{"formula": "HfGeO4", "sg": "Cmmm", "xc": "DFT-PBEsol", "electron effective mass m* [mₑ]": 0.34}
{"formula": "SnSiO4", "sg": "P2, monoclinic", "xc": "DFT-PBE", "electron effective mass m* [mₑ]": 0.51}
{"formula": "LiAlO2 (lithium aluminate)", "sg": "P41212, tetragonal", "case": "(001) plane strained biaxially by +0.8%", "xc": "PET-MAD-S 1.6+D3(BJ) (machine-learned potential)", "strain-induced change in total energy [meV atom⁻¹]": 0.662, "average of the two in-plane principal stresses (tension taken as positive) [GPa]": 1.292}
{"formula": "YBCO (YBa2Cu3O7)", "case": "-0.5% biaxial strain in the (001) plane", "xc": "DFT-r2SCAN", "longest O bond length in the first coordination shell [Å]": 1.946, "ε_zz (z normal to the (001) plane) [%]": 0.465}
{"formula": "InAgBa6", "sg": "P-6m2, hexagonal", "case": "under an applied pressure of 1 GPa", "xc": "MACE-MPA-0 (machine-learned potential)", "volume [Å^3/atom]": 42.0}
{"formula": "Ti", "sg": "Im-3m", "xc": "SevenNet-0 (machine-learned potential)", "remark": "doubtful: the cell is unstable against strain in DFT", "bulk modulus B [GPa]": 93, "experiment": "bulk modulus = 89.6 GPa (β, adiabatic, just above the transformation temperature to the β-phase)"}
{"formula": "SnHfSi2O8", "sg": "I-4m2, tetragonal", "case": "(001) in-plane biaxial strain of -1.5%, no out-of-plane cell relaxation", "xc": "PBE0@PBE", "computed E_g^dir [eV]": 5.885}
{"formula": "V2Te3S", "case": "2D form", "xc": "DFT (LDA)", "electronic density of states near the Fermi level (within about 0.2 eV) [states/eV per atom]": 0.833, "spin polarization P close to the Fermi level [%]": -13.42, "maximum local spin moment [μ_B]": 0.574}
{"formula": "Pb2Cs2Br3I3", "sg": "Cmmm, orthorhombic", "xc": "SevenNet-0 (machine-learned potential)", "remark": "without LO-TO splitting", "highest-frequency Γ mode without LO–TO splitting [cm^-1]": 118}
{"formula": "SnSi5", "sg": "I-4m2, tetragonal", "xc": "DFT (LDA)", "volume [Å^3/atom]": 21.5}
{"formula": "AlAs (aluminum arsenide)", "case": "(001) plane strained biaxially by -1%", "xc": "GFN1-xTB (tight binding)", "remark": "without LO-TO splitting", "highest-frequency Γ mode without LO–TO splitting [cm^-1]": 344, "experiment": "unstrained AlAs (zinc blende, F-43m): highest zone-centre phonon = 363 cm⁻¹ (Raman)"}
{"formula": "WVO4", "sg": "Cmmm", "case": "+0.5% biaxial strain in the (010) plane", "xc": "DFT-PBE", "longest O bond length in the first coordination shell [Å]": 2.025, "ε_zz (z normal to the (010) plane) [%]": -0.199}
{"formula": "HgCd5S3Te3", "sg": "P3m1, trigonal", "case": "(11-20) plane strained biaxially by +2%", "xc": "DFT-r2SCAN", "length of lattice vector a [Å]": 4.447, "cell parameter along the c axis [Å]": 22.08, "calculated density [g cm⁻³]": 5.570, "mean nearest-neighbor separation [Å]": 2.640, "min. S–1NN distance [Å]": 2.557, "longest S bond length in the first coordination shell [Å]": 2.687}
{"formula": "Al3PAs2", "sg": "Imm2, orthorhombic", "xc": "DFT-PBEsol", "remark": "doubtful", "electron effective mass m* [mₑ]": 0.31}
{"formula": "BiTiSc2O6", "sg": "R3, rhombohedral", "xc": "DFT-PBE", "enthalpy of formation [eV/atom]": -2.72}
{"formula": "AgGa2As2", "sg": "Cmmm", "xc": "DFT-r2SCAN", "computed band gap E_g [eV]": 0.00}